Simulation summary

With AM05, we obtain for a 2D sheet of ordered In0.5Ga0.5Se0.5Te0.5 (in-plane strain: +1.2%, biaxial) an average electron effective mass of 0.17 m_e. Calculations on rutile magnesium fluoride ((001) biaxial strain, ε = -3.6%) with r2SCAN+D3(BJ) yield an energy difference ΔE with respect to the unstrained lattice of 18.78 meV per atom and a mean in-plane normal stress in the tension-positive convention of -8.129 GPa. Calculations on intermetallic NiTi2 (Fm-3m, cubic) with RPBE yield a bulk modulus K of 119 GPa. Calculations on zirconium silicon sulfide (ZrSiS) (P4/nmm, tetragonal) ((110) biaxial strain, ε = +1.6%) with PW91 yield an atomic volume of 17.6 A^3/atom. When unstrained ZrSiS (P4/nmm) is measured, the volume is 16.95 Å³/atom (diffraction). With PBEsol, we obtain for ScCu2 (I4/mmm) (at 5 GPa) a unit-cell parameter a of 3.207 Å, a unit cell dimension c of 8.169 Å, a D_calc of 6.801 g/cm^3, an average nearest-neighbor distance of 2.607 Å, a minimum first-shell distance around Sc of 2.658 Å and a distance from scandium to the furthest atom in its first coordination sphere of 2.679 Å. Calculations on TaNbAsP (Imm2) (+0.8% uniaxial strain along [010]) with PET-OMat-S (machine-learned potential) yield an atomic volume of 16.9 A^3/atom. With r2SCAN, we obtain for HfZrTiN3 (hafnium zirconium titanium nitride) (P3m1, trigonal) ((0001) biaxial strain, ε = +1.2%) an atomic volume of 11.2 A^3/atom. Calculations on ordered Sn0.5Ge0.5O (Cmc2_1, orthorhombic) with rev-vdW-DF2 yield an average electron effective mass of 0.45 m_e.